When Ag2Cu3 [R-3m] is calculated with r²SCAN+rVV10, the volume is 13.8 Å³ per atom.
We ran r2SCAN on Ti₄Nb₅ [P3̄m1] and found that its volume is 17.5 Å³ per atom.
When Cu₄SiGeTe₆ [Cm] ((100) in-plane biaxial strain of -1.6%) is calculated with HSE06, the volume is 26.1 Å³ per atom.
When V₂GaC MAX phase ((101̄0) in-plane biaxial strain of -2.4%) is calculated with MACE-MPA-0 (machine-learned potential), the volume is 11.6 Å³ per atom.
When La6FeBi2 [P-62m] is calculated with r2SCAN (remark: doubtful), the volume is 33.3 Å³ per atom.
We ran r2SCAN on CsGeTaS₅ [P1̄] and found that its volume is 27.5 Å³ per atom.
Measurements on TiGe2 (Fddd) find a volume of 15.97 Å³/atom (diffraction). We ran HSE06 on C54 TiGe₂ and found that its volume is 15.7 Å³ per atom.
When C₄H₁₀F₄SiS₂ [P2₁/c] is calculated with HSE06+D3, the volume is 10.1 Å³ per atom.
We ran EAM (force field) on WAu₃ [Pmmn] (uniaxial strain ∥ [010]: +0.75%) and found that its volume is 17.5 Å³ per atom.
We ran PBEsol on Y₄SeO₂ [R3̄m] and found that its volume is 18.9 Å³ per atom.
When Ta3MoO8 [I4/mmm] is calculated with PBEsol, the volume is 10.1 Å³ per atom.
When ReMoPBi₃ [Cm] is calculated with PBEsol, the volume is 21.0 Å³ per atom.
When SrCu₂O₂ [I4₁/amd] is calculated with PET-OMat-S (machine-learned potential), the volume is 15.0 Å³ per atom.
Experiment gives unstrained CsPbI3 (Pnma) a volume of 44.39 Å³/atom (293 K, diffraction). When CsPbI₃ [Cmcm] ((001) in-plane biaxial strain of +0.8%) is calculated with PET-OMAD-S (machine-learned potential), the volume is 44.5 Å³ per atom.
We ran PBEsol+U on CsRb₂TcO₄ [I4̄] and found that its volume is 21.8 Å³ per atom.
Experimentally, NiSi (Pnma) has a volume of 12.10 Å³/atom (diffraction). We ran r2SCAN on NiSi [C2/m] and found that its volume is 11.9 Å³ per atom.